Au (gold) (space group No. 229) was studied in DFT-PBEsol, where its volume equals 17.0 Å³/atom. In experiments on Au (Fm-3m), the volume is 16.96 Å³/atom (diffraction). Within rev-vdW-DF2, Sn₃CdO₄ (space group No. 99) is found to have a volume of 18.9 Å³/atom. ordered Si₀.₇₅Ge₀.₂₅ (space group No. 115) was studied in DFT (r2SCAN), where its bulk modulus equals 92 GPa. rutile manganese difluoride (space group No. 136) ((001) biaxial strain, ε = +3.6%) was studied in HSE03 (remark: not the ground state), where its magnetic moment equals 1.67 μB/atom.